Calculated properties

## InRb2Te2 [#14]
r²SCAN+rVV10 results
cell volume per atom: 44.1 Å^3/atom

## TiWNi6 [Pmm2]
DFT (r2SCAN) results
heat of formation: -0.25 eV atom⁻¹

## nickel metavanadate [#14]
r²SCAN+U results
B_0: 126 GPa

## Ir6Sr5O18 [#204]
r²SCAN, harmonic results
lowest Γ-point optical phonon frequency (r2SCAN, negative if imaginary): -82 cm^-1
maximum Γ-point phonon frequency ω_max (r²SCAN, no non-analytic term correction): 692 cm^-1
lowest cell-doubling phonon frequency (r2SCAN, negative if imaginary): -79 cm^-1
largest imaginary phonon frequency (r2SCAN, given as negative, 0 if none): -82 cm^-1
r²SCAN maximum phonon frequency ω_max: 692 cm^-1

## portlandite slaked lime
r²SCAN+rVV10 results
lowest exciton binding energy including phonon screening: 0.3439 eV
radius of the lowest-energy exciton including ionic screening: 4.1 Å
relative decrease in exciton binding energy from phonon screening (lowest exciton, direct or indirect): 52 %
ħω_ph at 90% of cumulative ionic screening: 74 meV

## IrTi3O [#63], gap: HSE06
an index that was given by hand results
remark: with an index that was given by hand
two-pitch best-focus delta of the mask: 10.2 nm
thickness giving an optical density (OD) of 3 at a wavelength of 193 nm: 55 nm
dense L/S contrast of the mask: 93.8 %
193 nm refractive index (RI) of the film: 1.32
imaginary refractive index k of the film at 193 nm: 1.99

## In2Ba3O6 [#139]
DD-r²SCANH with spin-orbit coupling results
theoretical band-gap energy: 2.98 eV
experiment: band gap = 2.8 eV (tetragonal, powder)

## Ge4As2Te7 [#166]
hybrid DFT (HSE06) results
theoretical minimum direct band gap: 0.46 eV